First-principles data

MS-B86bl run on tetragonal Cs4SSe [P4/mmm] finished: volume = 51.1 A^3/atom
GGA-PBEsol run on KTlS2 [P-6m2] finished: volume = 28.7 A^3/atom
HSE run on monoclinic wolframite scandium niobate finished: volume = 11.6 A^3/atom
r²SCAN run on tetragonal Ca2AuMg [P4/mmm] finished: volume = 26.2 A^3/atom
r²SCAN run on rhombohedral Cd2Zn2S3Te [R3m] finished: volume = 24.5 A^3/atom
LDA run on antiperovskite Ti3InN finished: volume = 13.9 A^3/atom
r2SCAN+SOC run on rhombohedral Ta2WAl3 [R-3m] finished: volume = 16.0 A^3/atom
r2SCAN+SOC run on tetragonal BaMg4Ga2Si [P4/mmm] finished: volume = 23.9 A^3/atom
r²SCAN run on cubic HfNiCuIn [F-43m] finished: volume = 15.5 A^3/atom
GGA-PBEsol run on SiSn [P-6m2], at 1.5 GPa finished: volume = 26.2 A^3/atom
r²SCAN run on tetragonal WMoN [P4/nmm] finished: volume = 11.9 A^3/atom
PET-OMat-S (machine-learned potential) run on orthorhombic MgSe2 [Pnnm] finished: volume = 23.7 A^3/atom
r²SCAN run on La4Pt2Zn3Ag3 [Fmm2] finished: volume = 23.5 A^3/atom
GGA-PBEsol run on tetragonal Hf5ZrAs8 [I-4] finished: volume = 18.5 A^3/atom
r²SCAN run on rhombohedral zinc germanium nitride [R-3m], +2% equibiaxial strain in (10-10) finished: volume = 9.8 A^3/atom; vs experiment: unstrained ZnGeN2 (Pna21): volume 11.40 Å³/atom (diffraction)
r²SCAN run on tetragonal Ni6AlSi [P4/mmm] finished: volume = 10.7 A^3/atom